DFT results

With DFT-r2SCAN, we obtain for RbBiF6 (space group P42/m) a magnetic moment per atom of 0.00 μ_B/atom.

With r2SCAN, for the best-conducting or the mean polarisation, we obtain for Mg2Hg2In (space group No. 107) a lowest plasmon excitation energy (polarization-averaged or polarized along the best-conducting direction) of 10.07 eV.

With Boltzmann equation in r2SCAN, with S's mass set to 79, we obtain for Lu2O2S (space group P-3m1) (temperature: 300, mass of: S, mass: 79.0) an off-diagonal share of the phonon thermal conductivity at 300 K from r2SCAN Boltzmann transport with one atomic species assigned a different mass of 1 %, a relative weight of four-phonon processes in the scattering of heat-conducting phonons at 300 K after changing the mass of one atomic species (r2SCAN Boltzmann transport) of 8 % and a mean free path Λ50 at which the normalized cumulative κ_lat reaches 0.5 (r²SCAN BTE, one element's mass modified, T = 300 K) of 38.5 nm.

With DFT-HSE06, we obtain for CaGa2Br5Cl (space group No. 62) a computed direct gap Eg^dir of 4.55 eV.

With isotropic Eliashberg theory in PBEsol, we obtain for NaLi4 (space group No. 139) a superconducting transition temperature from isotropic Eliashberg theory of 0.0 K.

Calculations on Li4MgSeS2 (space group R3m) (temperature: 300, bands: hse06, carriers: holes, doping: 19) with AMSET (r2SCAN's bands fitted to HSE06's, with spin-orbit coupling) yield a polar optical phonon (POP) fraction of intrinsic hole scattering at 300 K of 80 %, an inverse hole lifetime due to polar phonons in the impurity-free crystal at 300 K of 87.2 per ps and a S (AMSET, p = 10¹⁹ cm⁻³, T = 300 K) of 291 μV K⁻¹.

Calculations on LaHgO2F (space group No. 62) with DFT-r2SCAN yield a magnetic moment per atom of 0.00 μ_B/atom.

Calculations on B20 OsSi with DFT-r2SCAN yield a volume per atom of 13.5 Å³ per atom. As measured, it has a volume of 13.22 Å³/atom (diffraction).